Calculated properties

[HSEsol] Ga2 O7 Si2 (C2/m, monoclinic): calculated band gap = 5.58 eV
[HSE06] Cd1 Pb1 Se1 Te1 (P4/nmm, tetragonal), on the lattice of CdHgSeTe: calculated band gap = 0.00 eV
[TASK] Bi2 O1 Se1 Sr5 (P4/mmm, tetragonal): calculated band gap = 2.12 eV
[HSE06] In5AlN3As3 (P3m1), +3% shear strain between [0001] and [11-20]: calculated band gap = 0.00 eV
[mBEEF] Bi2Te3 (bismuth telluride) (P-3m1, trigonal), -1% biaxial strain in the (0001) plane: calculated band gap = 0.85 eV; vs lab value: unstrained Bi2Te3 (phase not stated): band gap 0.15 eV (approximate value)
[HSE06] V-Pt compound VPt4 (C2/m, monoclinic), on the lattice of VAu4: calculated band gap = 0.00 eV
[r²SCAN] Li3 S1 Se3 Ta1 (R3m, rhombohedral): calculated band gap = 3.04 eV
[PBEsol] Ba2 O9 Sr1 Ti1 Zr2 (P-3m1, trigonal): calculated band gap = 2.56 eV
[r2SCAN+D3(BJ)] C6H16ClN (P31c, trigonal): calculated band gap = 6.25 eV
[HSE06] ordered CsBaP0.5As0.5 (P4mm, tetragonal): calculated band gap = 1.47 eV
[PBEsol] MoAu4 (I4/mmm): calculated band gap = 0.00 eV
[WC] strontium gold selenide SrAu2Se2 (C2/c, monoclinic): calculated band gap = 0.54 eV
[LDA] CaC2 (calcium carbide) (I4/mmm, tetragonal): calculated band gap = 1.02 eV
[HSE06] PbSnO3 (R-3c): calculated band gap = 2.97 eV; vs lab value: PbSnO3 (Fd-3m): band gap 2.8 eV (powder, UV-vis diffuse reflectance)
[RS-DDH] C2H9N4O4Sb (Cc): calculated band gap = 6.32 eV
[HISS] U-Co-Ga compound UCo4Ga (F-43m, cubic): calculated band gap = 0.00 eV